Computed values

GFN1-xTB (tight binding) run on wurtzite SiGe, uniaxially strained by -2.4% along [11-20] (remark: without LO-TO splitting) finished: highest zone-center phonon frequency = 345 cm-1; vs experiment: Si0.5Ge0.5 (diamond-type random alloy, Fd-3m): highest zone-centre phonon 490 cm⁻¹ (film, 300 K, Raman scattering)
PBE+D3 run on chalcopyrite ZnSnAs2 (I-42d) finished: elastic constant C44 = 43.05 GPa, Poisson's ratio (Hill average) = 0.274, longitudinal speed of sound in a polycrystal = 4.373 km/s, transverse speed of sound in a polycrystal = 2.439 km/s, elastic Debye temperature = 273.9 K; vs experiment: transverse speed of sound 2.49 km/s, Debye temperature 271 K (chalcopyrite, calorimetric, 0 K value, low-temperature specific heat)
mBJ run on anatase titanium dioxide (I41/amd), +1.5% equibiaxial strain in (100) finished: mean electron effective mass = 0.88 m_e; vs experiment: unstrained TiO2 (anatase, I41/amd): electron mass 1 m_e (approximate)
PBEsol run on Sb2Se3 (antimony selenide), 2D sheet, isotropic in-plane strain of +2% finished: ionization energy = 5.23 eV
MACE-MPA-0 (machine-learned potential) run on CdNi2Br6, 2D sheet, uniaxially strained in-plane by +1%, normal to a shortest lattice vector finished: energy relative to the unstrained cell = 0.424 meV/atom, uniaxial stress, positive in tension = 0.318 N/m
r2SCAN run on cubic tantalum carbide finished: volume = 11.1 Å³/atom; vs experiment: volume 11.04 Å³/atom (diffraction)
GW (G₀W₀@PBEsol) run on orthorhombic iron disulfide, -1.5% equibiaxial strain in (001) (remark: doubtful: the step to a band edge, which was taken from another method's bands, may not hold here) finished: computed smallest direct gap = 1.111 eV
PET-OMAD-S (machine-learned potential) run on InGaAlN3 (Cc), +2.4% biaxial strain in the (100) plane finished: volume = 12.6 Å³/atom
Stillinger-Weber (force field) run on Cd4HgSe5 (R3m) finished: lowest optical phonon at the zone centre (negative if imaginary) = 35.14 cm⁻¹
MACE-MPA-0 (machine-learned potential) run on Eu2MgO3 (Immm), -1.6% biaxial strain in the (010) plane finished: volume = 14.0 Å³/atom
PBE run on Ti3C2Si (P63/mmc), +1.6% biaxial strain in the (0001) plane finished: density of states within about 0.4 eV of the Fermi level = 0.307 states/eV per atom
PET-OMat-S (machine-learned potential) run on Ba2ZrSnO6 (P4/mmm), uniaxially strained by -3% along [001] finished: volume = 14.7 Å³/atom
PBEsol run on La2O2Se (lanthanum oxyselenide) (P-3m1) finished: lowest optical phonon at the zone centre (negative if imaginary) = 104.6 cm⁻¹, mean electronic relative permittivity = 5.756
PET-OMat-S (machine-learned potential) run on YSc4N5 (Immm), -3% biaxial strain in the (001) plane finished: volume = 11.6 Å³/atom
optB86b-vdW run on bcc titanium (remark: doubtful: the cell is unstable against strain in DFT) finished: elastic constant C11 = 100.1 GPa, elastic constant C12 = 118.0 GPa, elastic constant C44 = 38.82 GPa
r2SCAN run on zinc-blende aluminum phosphide finished: volume = 20.5 Å³/atom
PBE run on FeNiB2 (P21/c) (remark: doubtful: it includes the strain energy of another functional's geometry) finished: formation energy = -0.31 eV/atom
r2SCAN run on D0a Cu3Al, -3% equibiaxial strain in (001) finished: lattice constant a = 4.066 Å, lattice constant b = 4.979 Å, lattice constant c = 4.611 Å, density = 7.742 g/cm³, mean distance to the nearest neighbour = 2.485 Å, shortest distance from Al to its first shell of neighbours = 2.490 Å
PBE run on Ni6MnO8 (R-3m), +0.5% equibiaxial strain in (0001) finished: strain normal to the (0001) plane = -0.517 %
HSE06@PBE run on GaAlB2N4 (Cm) finished: computed smallest direct gap = 5.409 eV
PBEsol+D3 run on Zn2SeTe (P3m1), +1% biaxial strain in the (0001) plane finished: energy relative to the unstrained cell = 1.701 meV/atom, mean in-plane stress, positive in tension = 1.038 GPa
PBE run on CeLaRu4 (F-43m), at 16 GPa (remark: doubtful) finished: density of states within about 0.2 eV of the Fermi level = 0.872 states/eV per atom
LDA run on cubic BaTiO3 (Pm-3m) finished: Poisson's ratio (Hill average) = 0.236, longitudinal speed of sound in a polycrystal = 7.577 km/s, transverse speed of sound in a polycrystal = 4.455 km/s, elastic Debye temperature = 637.0 K; vs experiment: BaTiO3 (P4mm): Poisson's ratio 0.3 (ceramic, approximate value), longitudinal speed of sound 5.64 km/s, transverse speed of sound 3.03 km/s (293 K, sample density 5.5 g/cm3)
PET-OMat-S (machine-learned potential) run on CuPt-ordered GaAlAs2, uniaxially strained by -1.5% along [1-100] finished: volume = 23.5 Å³/atom
PBE run on Na2IrO3 (C2/m), +0.75% uniaxial strain along [100] finished: longest distance from Ir to its first shell of neighbours = 2.073 Å, mean transverse strain = -0.225 %
PBE run on Sc2InGaO6 (Cm), -0.75% uniaxial strain along [010] finished: lattice constant a = 11.47 Å, lattice constant b = 3.193 Å, lattice constant c = 6.974 Å, density = 5.003 g/cm³, mean distance to the nearest neighbour = 2.005 Å, shortest distance from In to its first shell of neighbours = 2.047 Å
PBE run on ScGa2AlO6 (R3), R3 ordering, 54% unlike pairs finished: formation energy = -2.47 eV/atom
PBEsol run on W4Mo3N7 (P-6m2), -2.4% equibiaxial strain in (11-20) finished: computed band gap = 0.00 eV
PBE run on cubic potassium borohydride (F-43m), uniaxially strained by +2% along [110] finished: computed smallest direct gap = 6.374 eV
PBE+D3 run on In2GaAlAs4 (Cm) finished: volume = 26.3 Å³/atom
PBE run on Fe (iron) (Fm-3m) (remark: doubtful) finished: density of states within about 0.2 eV of the Fermi level = 1.611 states/eV per atom, mean Fermi velocity = 3.752 10⁵ m/s
optB88-vdW run on BaSrHf2O6 (P4/mmm), under 4.5 GPa pressure finished: mean electron effective mass = 0.48 m_e